Simulation summary

crystal  space group  case  functional  remark  result  experimental value
Zn3LuPAs2  P-6m2  uniaxial strain ε = -0.5% along [0001]  PBEsol+U  doubtful  hole effective mass (harmonic mean over directions) 0.278 m_e  -
MgSnSeTe  P3m1  cell parameters taken from PbMgSeTe  DFT (r2SCAN)  -  computed minimum direct band gap 1.606 eV  -
rock-salt LaP  Fm-3m  +2.4% shear strain between [110] and [001]  PET-OMAD-S (machine-learned potential)  -  ΔE vs. the undeformed cell 0.404 meV/atom; shear stress τ 0.192 GPa  -
Pb3Sr  Pm-3m  biaxially strained by -3% in the (001) plane  DFT (PBEsol)  doubtful  density of states N(E) averaged over approximately EF ± 0.2 eV 0.406 states/eV per atom; ⟨vF⟩ 5.206 10⁵ m/s; ΔE vs. the undeformed cell 11.33 meV/atom  -
diantimony pentoxide  P2_1/c  -  rev-vdW-DF2  -  computed energy band gap 0.40 eV  Sb2O5 (phase not stated): band gap = 3.0 eV (anodic passive film on the metal)
PtHfS4  P2/m  -  rev-vdW-DF2  doubtful  hole effective mass (harmonic mean over directions) 0.606 m_e  -
Sc3ZrN4  Pm-3m  -  PET-OMAD-S (machine-learned potential)  -  lowest zone-centre optic mode frequency (negative when imaginary) 236.3 cm⁻¹  -
magnesite (magnesium carbonate)  R-3c  -  DFT (r2SCAN)  -  computed energy band gap 5.82 eV  -
AgCuGa  I4mm  -  DFT (PBEsol)  -  V/N 14.4 Å3/atom  -
CsCl-type WTa  -  -  DFT (PBE)  -  compression modulus 247 GPa  -
BiCdS2Cl  Pnma  -  DFT (PBEsol)  -  V/N 23.2 Å3/atom  volume = 23.76 Å³/atom (293 K, diffraction)
platinum(IV) selenide  -  freestanding sheet, cell parameters taken from PtS2  PET-MAD-S 1.6+D3(BJ) (machine-learned potential)  without LO-TO splitting  highest Γ-point phonon frequency 229 cm⁻¹  -